First-principles data

aragonite-type neodymium orthoborate by hybrid DFT (HSE06) (remark: 4f levels left out) → theoretical Eg (direct) 6.39 eV
Be3SiO5 (space group #2) by DFT (r2SCAN) → volume per atom 9 Å³/atom
LuMgHf2N4 (space group I-4m2) by DFT (r2SCAN) → formation energy -1.8 eV atom⁻¹
CsRbInSb2 (space group Pnma) by r²SCAN+rVV10 → ρ 4.55 g/cc, energy relative to competing phases 1 meV per atom, E_coh 2.53 eV atom⁻¹
YHF (space group #129) by rev-vdW-DF2 → ρ 4.79 g/cc, energy relative to competing phases 59 meV per atom, density of states at the Fermi level 0.23 per eV per atom
Cu2Si2As3P (space group #35) by r²SCAN, from the Fermi surface → directionally averaged Drude plasma energy 3.67 eV
(110) Cu3Al surface (space group #139) by DFT (PBEsol) → work function φ 4.7 eV
(111) LiBaO surface (space group #129) by DFT (r2SCAN) → surface energy σ 0.4 J/m²
V2Si2O7 (space group #2) by r²SCAN+U → volume per atom 11 Å³/atom
CrSbSe4 (space group #12) by r²SCAN+rVV10 → formation energy -0.5 eV atom⁻¹
Mo2ReSi (space group #131) by DFT (PBEsol) → magnetic moment 0.0 μ_B/atom
(100) Sc2Zn2O surface (space group #227) by r²SCAN+rVV10 (remark: perhaps lowered by a distortion) → surface energy σ 0.8 J/m²
Sc4OsCl4 (space group #15) by r²SCAN+rVV10 → magnetic moment 0.0 μ_B/atom
CrO3 (chromium trioxide) (space group #62), (101) surface plane, treated as non-magnetic by r²SCAN+rVV10 → surface energy σ 0.2 J/m²
CsAuP (space group #12) by DFT (r2SCAN) → magnetic moment 0.0 μ_B/atom
Be2GaC (space group #164) by DFT (r2SCAN) → formation energy -0.2 eV atom⁻¹
(010) Cs2ZrBi2 surface (space group #72) by DFT (r2SCAN) → ionization energy 2.4 eV
(121) SrNbO3 surface (space group #74) by DFT (r2SCAN) → surface energy σ 1.5 J/m²
(021) Th4TiGe4MoN14 surface (space group #8) by DFT (r2SCAN) (remark: may be polar) → surface energy σ 1.5 J/m²
Be3SiP2Se2 (space group #115) by hybrid DFT (HSE06) → HSE06 Fermi surface complexity factor for electrons 2.2, HSE06 electron effective mass along the lightest direction 0.25 m_e, me* (HSE06, heaviest direction) 6.47 m_e, smallest HSE06 direct gap between the first and second conduction bands near the band edge 0.55 eV, assured electron complexity factor (HSE06) 2.2, assured m*_DOS,e (HSE06) 0.61 m_e
SrPbLa2Ga2O8 (space group #4) by DFT (r2SCAN) → bulk modulus B0 94 GPa
D03 Ta3W (space group Fm-3m) by DFT (r2SCAN) → bulk modulus B0 229 GPa
Zn3CoS4 (space group #121), temperature: 300, mass of: Co, mass: 112.4 by Boltzmann equation in r²SCAN, with Co's mass set to 112.4 (remark: without scattering by spins) → average lattice thermal conductivity at room temperature (BTE, r2SCAN) with the atomic mass of one element changed 40.21 W/m-K, lattice thermal conductivity along the most conductive direction at room temperature (BTE, r2SCAN, atomic mass of one element changed) 40.47 W/m-K, lowest directional κL at room temperature (r2SCAN, phonon BTE, mass of one element altered) 39.69 W/m-K, κL,max/κL,min at room temperature (r²SCAN, BTE, mass of one element modified) 1.02, isotopically pure average lattice thermal conductivity at room temperature (r2SCAN, BTE, one element's mass changed) 43.07 W/m-K, κph,a (300 K, r2SCAN BTE, modified mass for one atomic species) 40.47 W/m-K
HfNb6Mo5 (space group #164) by DFT (r2SCAN) → theoretical VBM–CBM gap 0.0 eV
manganese nickel nitride antiperovskite by DFT (r2SCAN) → volume per atom 12 Å³/atom [measured: volume 11.74 Å³/atom (diffraction)]
orthorhombic copper zinc germanium sulfide by hybrid DFT (HSE06) → volume per atom 19 Å³/atom
B2 LuIr (space group #221) by DFT (r2SCAN) → shear modulus G 43 GPa, modulus of elasticity 119 GPa
CsRbCdSnTe4 (space group Fdd2) by r²SCAN+rVV10 → Debye sound velocity 1.17 km s⁻¹, highest acoustic velocity v_max over all propagation directions 2.44 km s⁻¹, speed of the slowest acoustic mode in its slowest direction 0.88 km s⁻¹, longitudinal acoustic impedance of the polycrystalline aggregate 10.1 MRayl, κ_min (Cahill, 300 K) 0.19 W/m-K
Fe8Co3Au (space group P4/mmm) by DFT (r2SCAN) → bulk modulus B0 188 GPa
KTaO2 (space group #194) by DFT (r2SCAN) → volume per atom 13 Å³/atom
Nb3O (space group #167) by DFT (r2SCAN) → ρ 8.22 g/cc, energy relative to competing phases 142 meV per atom, E_coh 6.50 eV atom⁻¹, density of states at the Fermi level 0.62 per eV per atom
Sn7SiO4 (space group #81) by DFT (r2SCAN) → magnetic moment 0.0 μ_B/atom